Calculations on Ga₄YLi (P6̄m2, no. 187) with LDA yield a density of states within about 0.4 eV of the Fermi level of 0.138 states/eV per atom.

Measurements on the (111) surface of CaF2 (Fm-3m) find a surface energy of 0.45 J/m² (fluorite, single crystal, (111) face, cleavage). Calculations on the (111) surface of CaF2 (Fm-3m) (18.8 Å film) with LDA (remark: doubtful: it includes the strain energy of another functional's geometry) yield a surface energy of 0.6 J/m².

Calculations on a freestanding sheet of ordered SnS₁.₅Se₀.₅ with SCAN yield an electron affinity of 5.2 eV.

With PBE, we obtain for the Al₃GaN₃P (112̄0) surface (P3m1, no. 156) (film 6.6 angstroms in thickness) a surface energy of 0.9 J/m².

Calculations on a freestanding sheet of CdI2-type iron(II) bromide (5L) with PBE yield a work function of 5.1 eV.

Calculations on Ga-site Pb (Pb_{Ga}) in CuPt-type In₀.₅Ga₀.₅As (1 in every 7 substituted) with PBE yield a lattice constant a of 4.273 Å, a lattice constant c of 20.88 Å, a mean distance from the doped site to its 4 nearest neighbours of 2.826 Å and a change in volume per atom of 2.985 %.

Experiment gives YTaO4 (P2/c) a band gap of 5.1 eV (powder, absorption edge and luminescence excitation). With HSE06@PBE, we obtain for M'-YTaO4 (P2/c) a calculated band gap of 5.9 eV.

Calculations on Cl substituting for S (site 2 of 4) in 8H-ZnS (P63mc) (1 in 24) with PBE yield a substitution energy of 1.6 eV.